Computed values

- Co7Fe [Cmm2, orthorhombic], +2% axial strain in the [010] direction: EAM (force field) mean atomic volume 11.3 Å3/atom
- LaSbIn2O6 [P-3m1, trigonal], at p = 6 GPa: DFT (PBEsol) mean atomic volume 14.4 Å3/atom
- ordered Ge0.25Si0.75 [R3m, rhombohedral]: GFN1-xTB (tight binding) mean atomic volume 22.5 Å3/atom
- BaMnO3 (barium manganese trioxide) [P6_3mc, hexagonal]: MACE-MPA-0+D3(BJ) (machine-learned potential) mean atomic volume 14.2 Å3/atom [measured: BaMnO3 (P63/mmc): volume 13.03 Å³/atom (diffraction)]
- thortveitite-type Mg2As2O7 [C2/m]: PET-OMat-S (machine-learned potential) mean atomic volume 12.3 Å3/atom [measured: volume 11.77 Å³/atom (diffraction)]
- CuPt-type GaAs0.5Sb0.5, biaxially strained by -0.75% in the (0001) plane: PET-OMat-S (machine-learned potential) mean atomic volume 26.6 Å3/atom
- InBi2SbS6 [R3m, rhombohedral]: rVV10 mean atomic volume 25.4 Å3/atom
- wurtz-stannite SnCdLi2S4, biaxially strained by -1.5% in the (010) plane: SevenNet-0 (machine-learned potential) mean atomic volume 23.1 Å3/atom [measured: unstrained SnCdLi2S4 (Pmn21): volume 22.48 Å³/atom (296 K, diffraction)]
- Se (elemental selenium) [P3_121, trigonal], biaxially strained by +1.5% in the (0001) plane: r2SCAN+rVV10 mean atomic volume 27.5 Å3/atom [measured: unstrained Se (P3221): volume 27.10 Å³/atom (diffraction)]
- SnHfO4 [Cmmm, orthorhombic], biaxially strained by -2.25% in the (001) plane: DFT-LDA mean atomic volume 11.8 Å3/atom
- SrSnO3 (strontium tin oxide) [P4/mbm, tetragonal], biaxially strained by -2.25% in the (001) plane: rigid-ion Morse (force field) mean atomic volume 13.0 Å3/atom [measured: unstrained SrSnO3 (Pnma): volume 13.07 Å³/atom (diffraction)]
- AlB3P4 [C2/m]: PBE+D3(BJ) mean atomic volume 15.7 Å3/atom
- cubic perovskite potassium trifluoronickelate [Pm-3m, cubic]: PBE+U mean atomic volume 13.3 Å3/atom
- ordered W0.375Mo0.625N [P-6m2, hexagonal], +1.5% axial strain in the [0001] direction: r2SCAN meta-GGA mean atomic volume 10.2 Å3/atom
- wurtzite HgS [P63mc]: DFT (PBE) mean atomic volume 27.0 Å3/atom [measured: HgS (F-43m): volume 25.05 Å³/atom (diffraction)]
- ordered Ge0.0625Si0.9375 [Amm2, orthorhombic], biaxially strained by +0.5% in the (010) plane: CHGNet 0.3.0 (machine-learned potential) mean atomic volume 20.8 Å3/atom
- ordered Cd0.5Zn0.5S [P3m1, trigonal], at p = 6 GPa: Stillinger-Weber (force field) mean atomic volume 20.7 Å3/atom
- ScGaN2 [P-4m2]: SevenNet-0 (machine-learned potential) mean atomic volume 13.2 Å3/atom
- HfSi2O6 [C222, orthorhombic], at p = 4 GPa: PET-OMAD-S+D3(BJ) (machine-learned potential) mean atomic volume 16.1 Å3/atom
- PdSn4 [Ccce]: DFT (PBEsol) mean atomic volume 23.6 Å3/atom [measured: volume 23.55 Å³/atom (diffraction)]
- Hf2N [P42/mnm]: r2SCAN meta-GGA mean atomic volume 15.2 Å3/atom
- Co2Ir [P-3m1, trigonal], at p = 20 GPa: MACE-MPA-0 (machine-learned potential) (remark: not the ground state) mean atomic volume 11.7 Å3/atom
- NbP (niobium monophosphide) [P-6m2, hexagonal]: AM05 mean atomic volume 15.5 Å3/atom
- YGe2SbTe5 [P3m1], +0.8% uniaxial strain along [0001]: DFT-LDA mean atomic volume 28.3 Å3/atom
- rock-salt caesium fluoride: DFT (PBE) mean atomic volume 28.5 Å3/atom [measured: volume 27.11 Å³/atom (diffraction)]
- ZrTiSiGe [Pm], +1.5% biaxial strain in the (001) plane: PET-OMAD-S (machine-learned potential) mean atomic volume 16.8 Å3/atom
- GaMnNi2 [I4/mmm, tetragonal], +1.5% axial strain in the [100] direction: DFT (PBEsol) mean atomic volume 11.6 Å3/atom
- Ta5As6 [P6_3/mcm, hexagonal]: SevenNet-0 (machine-learned potential) mean atomic volume 18.1 Å3/atom
- Ruddlesden-Popper Sr2TiO4 [I4/mmm]: DFT (PBEsol) mean atomic volume 13.4 Å3/atom [measured: volume 13.58 Å³/atom (diffraction)]
- ordered TiSe0.5S0.5 [Pmm2, orthorhombic], biaxially strained by +2.4% in the (010) plane: DFT (PBE) mean atomic volume 16.7 Å3/atom
- Ti2NF2Br [Pmmm, orthorhombic]: SevenNet-0 (machine-learned potential) mean atomic volume 14.5 Å3/atom
- Si4C3Ge [P3m1, trigonal]: DFT-LDA mean atomic volume 12.6 Å3/atom